| Compound | Symmetry | Case | Functional | Remark | Result | observed |
|---|---|---|---|---|---|---|
| YReOs2Si2 | Cmmm | - | WC | doubtful | N(E) within ~0.2 eV of E_F 0.719 states/eV per atom | - |
| ZrZnP | P-62m, No. 189 | - | PBE+rVV10L | - | average volume per atom 16.1 Å3/atom | - |
| In3Al2NSb4 | R3m, No. 160 | - | PET-OMat-S (machine-learned potential) | - | isotropic shear modulus μ (Hill approximation) 13.72 GPa; E_VRH 37.28 GPa; C11 56.80 GPa; C12 42.10 GPa; C13 27.09 GPa; C33 91.50 GPa | - |
| Ba2BiTaS6 | Fm-3m, No. 225 | at 4 GPa | PET-OMat-S (machine-learned potential) | - | average volume per atom 25.6 Å3/atom | - |
| BaPbTi2O6 | P4/mmm, No. 123 | - | r²SCAN | - | average volume per atom 12.5 Å3/atom | - |
| InAl3As3Sb | Ima2 | - | LAK | - | average electron effective mass 0.12 m₀ | - |
| CuNi2AgAl4 | P4/mmm | - | DFT-LDA | - | N(E) within ~0.2 eV of E_F 0.223 states/eV per atom | - |
| Sc2Al2C2Ge | R3m, No. 160 | - | SevenNet-0 (machine-learned potential) | - | average volume per atom 16.3 Å3/atom | - |
| InBeAs | P63/mmc, No. 194 | - | GGA-PBE | - | crystal density 5.231 g cm⁻³; average nearest-neighbor distance ⟨d_NN⟩ 2.581 angstrom; a 3.820 angstrom; lattice parameter c 9.984 angstrom; ⟨d_NN⟩ (In site, 12-fold coordination) 3.331 angstrom | - |
| Mg3CdZn2Te6 | P3m1, No. 156 | - | MACE-MPA-0+D3(BJ) (machine-learned potential) | - | average volume per atom 32.0 Å3/atom | - |
| Hf3Pt | P63/mmc | at 5 GPa | SevenNet-0 (machine-learned potential) | - | average volume per atom 19.3 Å3/atom | - |
| Ru8N5 | P4/mmm | - | DFT-LDA | - | N(E) within ~0.4 eV of E_F 1.161 states/eV per atom | - |
| ordered Sn0.5Ge0.25Si0.25 | P3m1, No. 156 | - | GFN1-xTB (tight binding) | - | average volume per atom 27.6 Å3/atom | - |
| MgGeN2 (magnesium germanium nitride) | P3m1, No. 156 | +1% biaxial strain in the (0001) plane | GGA-PBE | - | theoretical E_g 0.17 eV | MgGeN2 (Pna21): band gap = 4.28 eV (film, optical transmittance) |
| ordered Ge0.25Si0.75O2 | P321, No. 150 | - | revTPSS | doubtful: it includes the strain energy of another functional's geometry | energy relative to the P3 ordering -7.015 meV per atom | - |
| BaMnPbAs | Imm2, No. 44 | - | vdW-DF-cx | - | net magnetization 0.00 μ_B/atom | - |